Computed values

Compound & Symmetry & Case & Functional & Remark & Result & experimental value \\
\hline
Ga4GeAs2Se & I-42m & - & evGW@r2SCAN & - & computed band gap Eg 1.6 eV & - \\
monoclinic NiP2 & C2/c & - & PET-OMAD-S (machine-learned potential) & without LO-TO splitting & top zone-centre optical mode 471 cm^-1 & - \\
B2 CuTi & - & at the lattice parameters of TiRu & optB86b-vdW & - & magnetic moment 0.4 μB per atom & - \\
orthorhombic SiS2 & Ibam & +3% uniaxial strain along [100] & DFT-LDA & doubtful: it relaxed to a cell whose proportions differ from the given one's by over 8%; without LO-TO splitting & top zone-centre optical mode 621 cm^-1 & unstrained SiS2 (bulk chain structure of edge-sharing tetrahedra, Ibam): highest zone-centre phonon = 630 cm⁻¹ (Raman) \\
AlCaSiN3 & P2_1 & - & HSEsol & - & vt (polycrystal) 5.557 km s⁻¹; Debye temperature derived from elastic moduli 816.0 K & - \\
ordered Sr0.5Ca0.5I2 & P2/m & +2% biaxial strain in (100), no Poisson relaxation & r2SCAN+D3(BJ) & - & elastic strain energy 3.744 meV/atom; ⟨σ∥⟩ (tension positive) 0.665 GPa & - \\
ZrCu2Cd & Fm-3m & - & DFT (r2SCAN) & - & ΔEf -0.2 eV/atom & - \\
anti-NiAs-type NbN & - & ε_[1-100] = +1.5%, uniaxial & TPSS & - & density of states within about 0.2 eV of the Fermi energy 0.203 states/eV per atom; Fermi-surface average of vF 4.470 10⁵ m/s & - \\
InGa3As4 & I-42m & - & DFT (r2SCAN) & - & computed band gap Eg 0.6 eV & In0.25Ga0.75As (alloy, F-43m): band gap = 1.18 eV (film, strained on GaAs, optical measurement) \\
NiNa2O2 & R-3m & at the lattice parameters of Ag2NiO2 & DFT (PBEsol) & - & density of states within about 0.2 eV of the Fermi energy 0.537 states/eV per atom; spin polarization near EF 84.76 %; largest local magnetic moment (spin contribution) 0.899 Bohr magnetons & - \\
ordered Ca4Sn0.5Ge0.5P & I4/mmm & - & DFT (r2SCAN) & - & atomic volume 30 Å³/atom & - \\
Ga4Ta3 & Immm & - & hybrid DFT (HSE06) & - & atomic volume 16 Å³/atom & - \\